Crystal	Space group	Case	measured	Theory	Result
thallium indium telluride (Tl5InTe4)	P4/nbm, no. 125	-	-	r²SCAN+rVV10	net magnetic moment 0.0 μB/atom
Fe2(SO4)2(OH)·H2O	P1, no. 1	element: Fe	-	PBEsol+U+V	mean U by linear response 7.19 eV; mean V to the ligands by linear response 1.19 eV; d share of the valence-band top by PBEsol+U+V 12 %
Sc3PbB	Pm-3m	-	-	DFT (r2SCAN)	shear modulus 72.2 GPa; Young's modulus 168 GPa
lutetium yttrium hafnium nitride (Lu2YHfN4)	P4/mmm, no. 123	-	-	DFT (r2SCAN)	shear modulus 156.7 GPa; Young's modulus 374 GPa
BeB4	Fmm2	-	BeB4 (tetragonal): density = 2.57 g/cm³ (300 K, pycnometric)	DFT (PBE)	density 2.64 g/cm³; energy above competing phases 274 meV/atom; cohesive energy 5.48 eV/atom; states at Fermi level 0.07 per eV per atom
thallium barium mercury fluoride (Tl2BaHgF6)	R-3, no. 148	-	-	r²SCANh	volume 21 Å³/atom
Cu2GaAlS4	I-4	-	-	hybrid DFT (HSE06)	net magnetic moment 0.0 μB/atom
potassium rhenium fluoride (K2ReF6)	P-3m1, no. 164	-	-	r²SCAN+rVV10	formation energy -2.8 eV/atom
silver copper manganese oxide (AgCuMnO4)	P2/m, no. 10	-	-	r²SCAN+U	density 5.31 g/cm³; energy above competing phases 25 meV/atom; states at Fermi level 0.15 per eV per atom
TlBaTaSe4	P21/m	-	-	DFT (PBE)	net magnetic moment 0.0 μB/atom
Li2NiIO6	P1, no. 1	-	-	r²SCAN+U	formation energy -1.2 eV/atom
calcium indium arsenide (CaIn2As2)	P63/mmc, no. 194	-	-	DFT (PBE)	formation energy -0.6 eV/atom
Li3CrH3O	Immm	-	-	DFT (r2SCAN)	net magnetic moment 0.0 μB/atom
MoPO4	P4122, no. 91	-	-	r²SCAN+U	net magnetic moment 0.0 μB/atom
Li2HfS3	C2/m	-	-	r²SCAN+rVV10	formation energy -1.7 eV/atom
KO3	Imm2	-	KO3 (I4/mcm): volume = 16.35 Å³/atom (diffraction)	DFT (r2SCAN)	volume 19 Å³/atom